First-principles data

crystal & space group & case & functional & computed E_gap [eV] & observed \\
\hline
CaSnO3 (calcium stannate) & P4/mbm, #127 & on the lattice of CaZrO3 & TASK & 3.2 & unstrained CaSnO3 (orthorhombic perovskite): band gap = 4.4 eV \\
Be2Zn3Te5 & R3m & - & r²SCAN & 2.3 & Be2Zn3Te5 (alloy, F-43m): smallest direct gap = 2.97 eV (film, doped, 295 K, optical absorption edge) \\